## tetragonal Na₂FeCdAs₂ [P-4m2], alternating spin-up and spin-down (100) planes
DFT (PBEsol) results
volume: 21 Å³ per atom

## NbMo3Se8 [Pmm2], -3% uniaxial strain along [001]
GFN1-xTB (tight binding) results
remark: doubtful: it relaxed to a cell whose proportions differ from the given one's by over 8%
volume: 19 Å³ per atom

## tetragonal RuAl₂ [I4/mmm], -0.5% (001) biaxial strain
MACE-MPA-0 (machine-learned potential) results
volume: 14 Å³ per atom

## trigonal In₄TeSe₂S [P3m1]
SevenNet-l3i5+D3(BJ) (machine-learned potential) results
volume: 30 Å³ per atom

## orthorhombic CrO₃ [Ama2], uniaxial strain ε = +1.5% along [001]
DFT-LDA results
volume: 13 Å³ per atom
measured: unstrained CrO3 (Ama2): volume = 14.71 Å³/atom (diffraction)

## wurtzite SiGe, +1.2% (0001) biaxial strain
MACE-MPA-0 (machine-learned potential) results
volume: 22 Å³ per atom

## orthorhombic PdNiGe₂ [Pmn2₁], uniaxial strain ε = +4.5% along [001]
DFT (PBEsol) results
volume: 15 Å³ per atom

## orthorhombic Na₂CrGeO₅ [P2₁2₁2]
PBE+U results
volume: 13 Å³ per atom

## Au4InBi [R3]
DFT (PBEsol) results
volume: 20 Å³ per atom

## rhombohedral Ti₅W₃C₄ [R3m]
PET-MAD-S 1.6 (machine-learned potential) results
volume: 13 Å³ per atom

## MnS [R-3m], +1.6% uniaxial strain along [0001]
DFT (PBE) results
volume: 17 Å³ per atom
measured: unstrained MnS (F-43m): volume = 21.95 Å³/atom (diffraction)

## Ta8C5 [R-3m], +3% uniaxial strain along [0001]
r2SCAN meta-GGA results
volume: 13 Å³ per atom

## B8N7P [Cm], +1.6% uniaxial strain along [100]
PET-MAD-S 1.6 (machine-learned potential) results
volume: 7 Å³ per atom

## orthorhombic GeSi₃ [Imm2], +0.5% (010) biaxial strain
GFN1-xTB (tight binding) results
volume: 23 Å³ per atom

## trigonal Ge₅Sn [P3m1]
DFT (PBEsol) results
volume: 25 Å³ per atom

## cubic Cu [Fm-3m]
DFT (PBEsol) results
volume: 11 Å³ per atom
measured: volume = 11.79 Å³/atom (293 K, diffraction)